Computed values

| compound | symmetry | functional | formation energy from the elements [eV/atom] | experiment |
|---|---|---|---|---|
| CuIr$_{2}$Os$_{7}$ | P$\bar{6}$m2 | DFT (PBE) | 0.0 | - |
| KNbSe$_{2}$ | P6$_{3}$/mmc | DFT (PBE) | -1.0 | - |
| AlCuPt$_{2}$ | I4/mmm | DFT (r2SCAN) | -0.8 | - |
| Y3ScH4 | Fm-3m | DFT (r2SCAN) | -0.6 | - |
| PbV2O6 | C2/m | DFT (r2SCAN) | -2.3 | PbV2O6 (Pnma): formation enthalpy = -1842 kJ/mol (room-temperature solution calorimetry) |
| BaGe$_{2}$Rh$_{2}$ | I4/mmm | r2SCAN+rVV10 | -0.8 | - |
| Cs$_{3}$F$_{11}$K$_{2}$Ni$_{3}$ | P4mm | r2SCAN+U | -2.7 | - |
| Au$_{2}$LuSi$_{2}$Y | P$\bar{6}$m2 | DFT (r2SCAN) | -0.9 | - |
| BePtTa$_{4}$ | P4/nbm | DFT (PBE) | -0.3 | - |
| Co$_{15}$Ni$_{2}$Y$_{2}$ | R$\bar{3}$m | DFT (r2SCAN) | -0.1 | - |
| Hf$_{3}$Hg | R3m | DFT (r2SCAN) | -0.1 | - |
| InLa$_{2}$Rh$_{2}$ | P4/mbm | DFT (r2SCAN) | -0.8 | - |
| F$_{6}$LiNiRb$_{2}$ | C2/m | r2SCAN+U | -2.7 | - |
| AsFeNb | F$\bar{4}$3m | DFT (PBE) | -0.5 | - |
| Mn$_{6}$Pd$_{3}$Pt$_{7}$ | Pm$\bar{3}$m | DFT (r2SCAN) | -0.5 | - |
| Ba$_{3}$Fe$_{2}$O$_{7}$ | Pm | r2SCAN+U | -2.3 | - |